Benchmark for WC-type MoP

Lattice constant a: calculated: GGA-PBE 3.242 Å; r²SCAN 3.236 Å; LDA 3.197 Å; GGA-PBEsol 3.208 Å | expt.: 3.222 Å (hexagonal); 3.23 Å (hP2); 3.223 Å (WC type); 3.22 Å
Lattice constant c: calculated: r²SCAN 3.181 Å; GGA-PBEsol 3.173 Å; GGA-PBE 3.194 Å; LDA 3.161 Å | expt.: 3.207 Å (WC type, hexagonal)